DFT results

Within DFT (r2SCAN), SrPd2Al5 (Immm) is found to have a cell volume per atom of 18.9 Å³/atom.

Within DFT (r2SCAN), Pd4SnSb (Pnma, orthorhombic) is found to have a cell volume per atom of 17.2 Å³/atom.

Ni3Co2Te8 (C2/m) was studied in DFT (r2SCAN), where its cell volume per atom equals 23.2 Å³/atom.

anhydrous magnesium perchlorate (Mg(ClO4)2) (P2_1/c, monoclinic) was studied in DFT (r2SCAN), where its cell volume per atom equals 12.9 Å³/atom. When it is measured, the volume is 12.82 Å³/atom (296 K, diffraction).

TbTmAg2O4 (P-3m1, trigonal) was studied in DFT (r2SCAN), where its cell volume per atom equals 16.2 Å³/atom.

Within DFT (r2SCAN), Li4NiPdGe2 (P-4m2, tetragonal) is found to have a cell volume per atom of 12.8 Å³/atom.

Within DFT (r2SCAN), Ru2NbSn (I4/mmm, tetragonal) is found to have a cell volume per atom of 16.0 Å³/atom.

CaAgGe2 (Pnma, orthorhombic) was studied in DFT (r2SCAN), where its cell volume per atom equals 21.3 Å³/atom.